{"compound": "AlF3", "space_group": "Pm-3m", "system": "Zn substituting for Al, 11.1% Zn", "lab value": "undoped AlF3 (R-3c): band gap = 11.0 eV (approximate value)", "method": "PW91", "remark": "doubtful: a missing or small moment may come from starting with too little spin, or none", "calculated widest gap near the Fermi level [eV]": 7.416}
{"compound": "Mo2S2SeTe", "system": "nanosheet", "method": "hybrid DFT (HSE06)", "calculated widest gap near the Fermi level [eV]": 2.016, "calculated gap between filled and empty levels [eV]": 2.016}
{"compound": "Y2Sc4In2CN7", "space_group": "Cm", "system": "close pair", "method": "hybrid DFT (HSE06)", "remark": "doubtful: the moment doesn't fit the electron count, so bands are partly filled on this k-mesh", "calculated widest gap near the Fermi level [eV]": 0.370, "calculated gap between filled and empty levels [eV]": 0.000, "net spin moment of the cell [μB]": 1.25, "largest spin moment on one atom [μB]": 0.538}
{"compound": "GeSi2N4", "space_group": "I-42d", "method": "HSE06@PBE", "calculated widest gap near the Fermi level [eV]": 4.591, "calculated gap between filled and empty levels [eV]": 4.591}
{"compound": "Ba2CaWO6", "space_group": "I4/m", "system": "K substituting for Ba, 1 in 6", "lab value": "undoped Ba2CaWO6 (I4/m): band gap = 3.6 eV (powder, diffuse reflectance)", "method": "DFT (r2SCAN)", "calculated widest gap near the Fermi level [eV]": 3.235, "calculated gap between filled and empty levels [eV]": 0.000}
{"compound": "matlockite-type SrFCl", "space_group": "P4/nmm", "system": "S substituting for Cl, 1 in 8", "method": "PBEsol+D3(BJ)", "calculated widest gap near the Fermi level [eV]": 4.196, "calculated gap between filled and empty levels [eV]": 0.415}
{"compound": "SnGeSi2O8", "space_group": "Cmm2", "system": "H substitutional on O (next to 1 Ge, 1 Si and 1 Sn), 6.25% H", "method": "PBEsol0", "calculated widest gap near the Fermi level [eV]": 3.221, "calculated gap between filled and empty levels [eV]": 0.000}
{"compound": "MgCd2Se3", "space_group": "P2_1", "system": "Sb substitutional on Mg, 1 in 4", "method": "hybrid DFT (HSE06)", "remark": "doubtful", "calculated widest gap near the Fermi level [eV]": 0.811}